DFT results

Within HSE, LaNi2Si (space group Pmmn, orthorhombic) is found to have a lowest optical phonon at the zone centre (negative if imaginary) of 64.63 cm⁻¹.
Within r²SCAN, inverse Heusler Mn2RuSn (space group F-43m) is found to have a lowest optical phonon at the zone centre (negative if imaginary) of 147.3 cm⁻¹.
L10 FePt (at p = 12 GPa) was studied in r²SCAN+SOC, where its density of states within about 0.2 eV of the Fermi level equals 0.573 states/eV per atom, its largest spin moment on one atom equals 3.171 μB and its largest orbital moment on one atom, in size equals 0.056 μB. Measurements on FePt (P4/mmm) find an ordered moment of 2.8 μB (for Fe, by neutron diffraction, on a bulk sample).
Ca4AuCu (space group I422) was studied in SOGGA11, where its energy of formation equals -0.28 eV/atom.
Sn2Si3Ge5 (space group R3m) was studied in r²SCANh, where its calculated smallest direct gap equals 0.497 eV.
Within DFT-LDA, ScCuSn (space group P6_3mc, hexagonal) (keeping the ScPtSn lattice) is found to have a density of states within about 0.2 eV of the Fermi level of 0.213 states/eV per atom.
Cd2MgS3 (space group P6_3mc, hexagonal) was studied in HSE, where its energy of formation equals -1.05 eV/atom.
Within PET-OMat-S (machine-learned potential), NbBiO5 (space group P4/n, tetragonal) (remark: doubtful: the cell is unstable against strain in DFT) is found to have an elastic constant C11 of 63.45 GPa, an elastic constant C12 of 62.86 GPa, an elastic constant C13 of 34.94 GPa, an elastic constant C33 of 117.9 GPa and an elastic constant C44 of 15.55 GPa.
Within r²SCAN, Au4Al3 (space group I4/mmm, tetragonal) (+1.8% [110]/[001] shear strain) (remark: without LO-TO splitting) is found to have a top optical phonon of 349 cm-1.
Within GGA-PBEsol, Ta3HfV2C6 (space group P4mm, tetragonal) is found to have a volume of 10.5 Å³/atom.
Within r²SCAN, Ga2NP (space group R3m) (+3% biaxial strain in the (0001) plane) (remark: without LO-TO splitting) is found to have a top optical phonon of 635 cm-1.
Within r²SCAN, TlSe-type TlInTe2 (at p = 6 GPa) is found to have a lattice constant a of 8.105 Å, a lattice constant c of 7.014 Å, a density of 8.281 g/cm³, a mean distance to the nearest neighbour of 2.949 Å, a shortest distance from In to its first shell of neighbours of 2.789 Å and a longest distance from In to its first shell of neighbours of 2.789 Å. Experimentally, TlInTe2 (I4/mcm) at ambient pressure has a = 8.478, c = 7.186 Å (diffraction).